We ran PET-OMat-S (machine-learned potential) on monoclinic ordered CrHf₀.₅Ti₀.₅N₂ (P2/m) and found that its formation energy per atom is -1.12 eV atom⁻¹.

When TaSiC2 (P63mc) is calculated with DFT (PBE), the formation energy per atom is 0.07 eV atom⁻¹.

We ran r2SCAN+rVV10 on trigonal ordered MoSe₀.₅Te₁.₅ (P3m1) and found that its formation energy per atom is -0.39 eV atom⁻¹.

As measured, TiSi2 (Fddd) has a formation enthalpy of -42.9 kcal/mol, or -0.62 eV/atom (298 K). We ran PET-OMat-S (machine-learned potential) on cubic titanium disilicide (Fm3̄m) and found that its formation energy per atom is 0.13 eV atom⁻¹.

When trigonal TaVCN (P3m1) is calculated with DFT (PBEsol), the formation energy per atom is -0.70 eV atom⁻¹.

When trigonal ordered W₀.₂₅Mo₀.₇₅S₁.₇₅Se₀.₂₅ (P3m1) is calculated with DFT-LDA (remark: doubtful: it includes the strain energy of another functional's geometry), the formation energy per atom is -1.03 eV atom⁻¹.

As measured, VSi2 (P6222) has a formation enthalpy of -125.6 kJ/mol (hexagonal). When hexagonal vanadium disilicide is calculated with DFT (PBEsol), the formation energy per atom is -0.58 eV atom⁻¹.

Experimentally, HfCo2 (Fd-3m) has a formation enthalpy of -118.2 kJ/mol, or -0.4084 eV/atom (298 K, direct synthesis calorimetry). We ran optB88-vdW on cubic HfCo₂ (Fd3̄m) (remark: doubtful) and found that its formation energy per atom is -0.40 eV atom⁻¹.

When rhombohedral SnHgSTe (R3m) is calculated with DFT (PBE), the formation energy per atom is -0.10 eV atom⁻¹.

When rhombohedral ordered SnS₀.₅Se₀.₅ (R3̄m) (R-3m order with 12% unlike pairs) is calculated with PET-OMAD-S (machine-learned potential), the formation energy per atom is -0.45 eV atom⁻¹.

We ran DFT (PBEsol) on orthorhombic Mn₂Co₃Ni₃ (Pmm2) and found that its formation energy per atom is 0.00 eV atom⁻¹.

When CuInO2 (P4mm) is calculated with r2SCAN+rVV10 (remark: doubtful: it includes the strain energy of another functional's geometry), the formation energy per atom is -0.91 eV atom⁻¹.

When cubic Zn₆SnPbO₂ (Fm3̄m) is calculated with SevenNet-0 (machine-learned potential), the formation energy per atom is -0.10 eV atom⁻¹.

When Cu3PS4 (Pmn21) is calculated with LAK (remark: doubtful: it includes the strain energy of another functional's geometry), the formation energy per atom is -0.43 eV atom⁻¹.

In experiments on ZnGeAs2 (I-42d), the formation enthalpy is -73.2 kJ/mol. When chalcopyrite ZnGeAs2 (I-42d) is calculated with r2SCAN+D3(BJ) (remark: doubtful: it includes the strain energy of another functional's geometry), the formation energy per atom is -0.20 eV atom⁻¹.

When KScFe2O4 (P4/mmm) is calculated with DFT (PBE), the formation energy per atom is -1.83 eV atom⁻¹.

When orthorhombic aluminium tantalate (Cmmm) is calculated with WC, the formation energy per atom is -2.93 eV atom⁻¹.

We ran SevenNet-0 (machine-learned potential) on trigonal ordered CuCl₀.₅I₀.₅ (P3m1) and found that its formation energy per atom is -0.33 eV atom⁻¹.

When CsCl-type SnSb (Pm-3m) is calculated with r2SCAN meta-GGA, the formation energy per atom is 0.28 eV atom⁻¹.

We ran DFT (PBE) on hexagonal CuY₃S₃TeSe (P6̄) (remark: doubtful: it includes the strain energy of another functional's geometry) and found that its formation energy per atom is -1.26 eV atom⁻¹.

When rhombohedral Na₄PbCTe (R3m) is calculated with WC, the formation energy per atom is 0.12 eV atom⁻¹.

We ran PBE+D3(BJ) on CdHgCl4 (P-4m2) and found that its formation energy per atom is -0.87 eV atom⁻¹.

When orthorhombic Ni₂AuAg (Pmm2) is calculated with SevenNet-0 (machine-learned potential), the formation energy per atom is 0.21 eV atom⁻¹.

We ran r2SCAN+rVV10 on orthorhombic ordered CdS₀.₂Se₀.₆Te₀.₂ (Imm2) and found that its formation energy per atom is -0.69 eV atom⁻¹.

When monoclinic PtNi₇Ge₇Si (Cm) is calculated with SevenNet-0 (machine-learned potential), the formation energy per atom is -0.35 eV atom⁻¹.

We ran AM05 on rhombohedral Nb₅CN₄ (R3̄m) (remark: doubtful: it includes the strain energy of another functional's geometry) and found that its formation energy per atom is -1.02 eV atom⁻¹.

We ran DFT (PBE) on Sc5AlN6 (C2/m) and found that its formation energy per atom is -1.75 eV atom⁻¹.

When tetragonal ZrOTe (I4̄m2) is calculated with SevenNet-0 (machine-learned potential), the formation energy per atom is -1.19 eV atom⁻¹.

When tetragonal Na₂CsScF₆ (I4/m) is calculated with r2SCAN meta-GGA, the formation energy per atom is -3.34 eV atom⁻¹.

When tetragonal NaTiAs (P4/nmm) is calculated with PET-OMat-S (machine-learned potential), the formation energy per atom is -0.60 eV atom⁻¹.

We ran SevenNet-l3i5 (machine-learned potential) on orthorhombic VWN₂ (Pmm2) and found that its formation energy per atom is -0.64 eV atom⁻¹.

We ran DFT (PBEsol) on orthorhombic WHfO₄ (Cmmm) (remark: doubtful: it includes the strain energy of another functional's geometry) and found that its formation energy per atom is -2.52 eV atom⁻¹.